{"compound": "VLi2F6", "space_group": "#136", "method": "r²SCAN+U", "volume [Å³ per atom]": 10}
{"compound": "CoSr2O2Cl2", "space_group": "#139", "method": "r²SCAN+U", "volume [Å³ per atom]": 18}
{"compound": "LaSeO4F", "space_group": "#12", "method": "r2SCAN", "volume [Å³ per atom]": 17}
{"compound": "MgCu2SiSe2S2", "space_group": "#42", "method": "r2SCAN", "volume [Å³ per atom]": 20}
{"compound": "V4CaO10", "space_group": "#25", "method": "r²SCAN+U", "volume [Å³ per atom]": 13}
{"compound": "holmium titanate pyrochlore", "method": "r2SCAN", "volume [Å³ per atom]": 12}
{"compound": "Hg3S2F2", "space_group": "#199", "method": "r2SCAN", "volume [Å³ per atom]": 20, "measured": "volume = 19.26 Å³/atom (diffraction)"}
{"compound": "Ti5In2N3", "space_group": "#166", "method": "r2SCAN", "volume [Å³ per atom]": 13}
{"compound": "Cr5TlS8", "space_group": "#12", "method": "r2SCAN", "volume [Å³ per atom]": 19}
{"compound": "V3Ba5O12F apatite", "method": "r2SCAN", "volume [Å³ per atom]": 18}
{"compound": "InCu2BSe4", "space_group": "#82", "method": "r2SCAN", "volume [Å³ per atom]": 21}
{"compound": "FeSb2F8", "space_group": "P-1", "method": "r²SCAN+U+rVV10", "volume [Å³ per atom]": 14}